{"compound": "rhombohedral In₆TeO₁₂", "space_group": "R-3", "method": "HSE06", "calculated minimum direct energy gap [eV]": 2.87}
{"compound": "rhombohedral CaHfO₃", "space_group": "R3c", "method": "HSE06", "calculated minimum direct energy gap [eV]": 6.43, "mass density [g/cc]": 6.79, "E_hull (compound itself excluded from the hull) [meV atom⁻¹]": 12}
{"compound": "spinel CdCo₂O₄", "method": "HSE06", "calculated minimum direct energy gap [eV]": 3.89}
{"compound": "ZrSeS2", "space_group": "P21/m", "method": "HSE06", "calculated minimum direct energy gap [eV]": 1.26, "calculated band gap including spin-orbit coupling [eV]": 1.15}
{"compound": "LuBiO4", "space_group": "P4/nbm", "method": "r2SCANh", "calculated minimum direct energy gap [eV]": 2.03, "mass density [g/cc]": 9.90, "E_hull (compound itself excluded from the hull) [meV atom⁻¹]": -11}
{"compound": "monoclinic Tb₂(CN₂)₃", "space_group": "C2/m", "method": "HSE06", "remark": "4f levels left out", "calculated minimum direct energy gap [eV]": 3.77}
{"compound": "alpha-Y₂Si₂O₇", "method": "HSE06", "calculated minimum direct energy gap [eV]": 6.68}
{"compound": "orthorhombic SrTeO₄", "space_group": "Pbcn", "method": "HSE06", "calculated minimum direct energy gap [eV]": 4.34, "calculated band gap including spin-orbit coupling [eV]": 4.33}
{"compound": "monoclinic CsSbO₂", "space_group": "C2/c", "method": "r²SCAN", "calculated minimum direct energy gap [eV]": 2.77}
{"compound": "Ba3Sb2O6", "space_group": "P-1", "method": "HSE06", "calculated minimum direct energy gap [eV]": 3.91, "calculated band gap including spin-orbit coupling [eV]": 3.87, "mass density [g/cc]": 5.52, "E_hull (compound itself excluded from the hull) [meV atom⁻¹]": -27}
{"compound": "orthorhombic Ag₂SiO₃", "space_group": "P2₁2₁2₁", "method": "HSE06", "calculated minimum direct energy gap [eV]": 2.03}
{"compound": "monoclinic MgSbF₅", "space_group": "P2₁/c", "method": "r2SCAN+rVV10", "calculated minimum direct energy gap [eV]": 4.66}
{"compound": "monoclinic AgAsSe₃F₆", "space_group": "C2/m", "method": "HSE06", "calculated minimum direct energy gap [eV]": 2.77, "calculated band gap including spin-orbit coupling [eV]": 2.72}
{"compound": "barite-type BaMnO₄", "method": "HSE06", "calculated minimum direct energy gap [eV]": 1.85}
{"compound": "metacinnabar (HgS)", "method": "HSEsol", "calculated minimum direct energy gap [eV]": 0.30, "mass density [g/cc]": 7.73, "E_hull (compound itself excluded from the hull) [meV atom⁻¹]": -180, "expt.": "density = 7.7 g/cm³ (black, cubic, 298 K); HgS (F-43m): optical gap = 0.54 eV (film, absorption edge from transmission and reflection)"}
{"compound": "spinel Cu2GeO4", "space_group": "I41/amd", "method": "r2SCAN+U", "calculated minimum direct energy gap [eV]": 2.36}
{"compound": "KCa2Si3O8(OH)", "space_group": "P-1", "method": "r²SCAN", "calculated minimum direct energy gap [eV]": 5.73}
{"compound": "ZnZrNb2O8", "space_group": "C2/c", "method": "HSEsol", "calculated minimum direct energy gap [eV]": 5.03, "calculated band gap including spin-orbit coupling [eV]": 4.96, "mass density [g/cc]": 5.98, "E_hull (compound itself excluded from the hull) [meV atom⁻¹]": 5}
{"compound": "orthorhombic Ba₃Ti₂O₇", "space_group": "Fmm2", "method": "HSE06", "calculated minimum direct energy gap [eV]": 4.17, "calculated band gap including spin-orbit coupling [eV]": 3.99, "mass density [g/cc]": 6.00, "E_hull (compound itself excluded from the hull) [meV atom⁻¹]": 17}
{"compound": "Aurivillius-phase BaBi₂Ta₂O₉", "space_group": "I4/mmm", "method": "HSE06", "calculated minimum direct energy gap [eV]": 3.89, "calculated band gap including spin-orbit coupling [eV]": 3.06}
{"compound": "ZrVO4", "space_group": "P2/c", "method": "HSE06", "calculated minimum direct energy gap [eV]": 3.02}
{"compound": "HT-clinoenstatite MgSiO₃", "method": "HSE06", "calculated minimum direct energy gap [eV]": 6.73, "expt.": "MgSiO3 (enstatite, Pbca): band gap = 8.8 eV (300 K, normal-incidence specular reflectance)"}
{"compound": "tetragonal ErAgTe₂", "space_group": "P-42₁m", "method": "HSE06", "remark": "4f levels left out", "calculated minimum direct energy gap [eV]": 1.43}
{"compound": "Co2Te3O8", "space_group": "C2/c", "method": "HSE06", "calculated minimum direct energy gap [eV]": 3.72}
{"compound": "cristobalite-type BAsO₄", "method": "HSE06", "calculated minimum direct energy gap [eV]": 7.24}
{"compound": "wolframite-type InTaO₄", "method": "B3LYP", "calculated minimum direct energy gap [eV]": 5.66, "mass density [g/cc]": 8.03, "E_hull (compound itself excluded from the hull) [meV atom⁻¹]": -40}
{"compound": "reidite-type HfSiO₄", "method": "HSE06", "calculated minimum direct energy gap [eV]": 6.91}
{"compound": "monoclinic Cd₂Ga₂Se₅", "space_group": "P2₁", "method": "HSE06", "calculated minimum direct energy gap [eV]": 2.21, "calculated band gap including spin-orbit coupling [eV]": 2.08}
{"compound": "Al2Si2O7", "space_group": "C2/c", "method": "HSE06", "calculated minimum direct energy gap [eV]": 7.25}
{"compound": "tetragonal InAsS₄", "space_group": "I-4", "method": "HSE06+D3", "calculated minimum direct energy gap [eV]": 3.38, "calculated band gap including spin-orbit coupling [eV]": 2.96, "mass density [g/cc]": 3.63, "E_hull (compound itself excluded from the hull) [meV atom⁻¹]": 83}
{"compound": "DyBi2O4Cl", "space_group": "P4/mmm", "method": "HSE06", "remark": "4f levels left out", "calculated minimum direct energy gap [eV]": 2.78, "calculated band gap including spin-orbit coupling [eV]": 2.25}
{"compound": "wurtzite-derived MgGeN₂", "method": "r2SCANh", "calculated minimum direct energy gap [eV]": 4.14, "calculated band gap including spin-orbit coupling [eV]": 4.14, "mass density [g/cc]": 4.45, "E_hull (compound itself excluded from the hull) [meV atom⁻¹]": -255, "expt.": "density = 4.41 g/cm³ (X-ray density, X-ray powder diffraction); MgGeN2 (Pna21): band gap = 4.28 eV (film, optical transmittance)"}